First-principles data

| Compound | Space group | System | Method | Volume [Å³/atom] | experimental value |
|---|---|---|---|---|---|
| CsHBrI | Pm | - | PBEsol | 40.9 | - |
| LaZrN2 | R-3m | - | MS0 | 14.5 | - |
| antifluorite Rb2O | Fm-3m | - | PBEsol | 25.1 | volume = 25.52 Å³/atom (diffraction) |
| AgSc2AsSe2 | I-4m2 | uniaxial strain ∥ [100]: +3% | optB86b-vdW | 27.5 | - |
| Pd2CuSn | I4/mmm | (010) in-plane biaxial strain of -1.5% | r2SCAN | 15.3 | - |
| AlSb | F-43m | -1% uniaxial strain along [111] | PBEsol | 29.2 | unstrained AlSb (F-43m): volume = 28.86 Å³/atom (diffraction) |
| MgBeSn2As4 | I-4 | - | r2SCAN | 24.8 | - |
| TiCoAgCu | P4mm | at 4 GPa | r²SCAN+rVV10 | 13.3 | - |
| TaPbSe2 | P-6m2 | - | r2SCAN | 24.7 | volume = 23.96 Å³/atom (diffraction) |
| cubic zinc telluride | - | - | LDA+SOC | 27.1 | volume = 28.22 Å³/atom (diffraction) |
| AsS2 | C2/m | - | HSE06+D3(BJ) | 21.1 | - |
| hafnium digermanide | Cmcm | (010) in-plane biaxial strain of -4.5% | MACE-MPA-0 (machine-learned potential) | 17.0 | unstrained HfGe2 (Cmcm): volume = 18.03 Å³/atom (diffraction) |
| Sr5CaGe2O2 | I4/mmm | - | PBEsol | 24.2 | - |
| NaIn2GaCl4 | P2/m | - | OFR2 | 27.0 | - |
| In2BN2P | Imm2 | - | r2SCAN | 14.3 | - |
| Cu5Ag | P-6m2 | - | r²SCAN+rVV10 | 12.4 | - |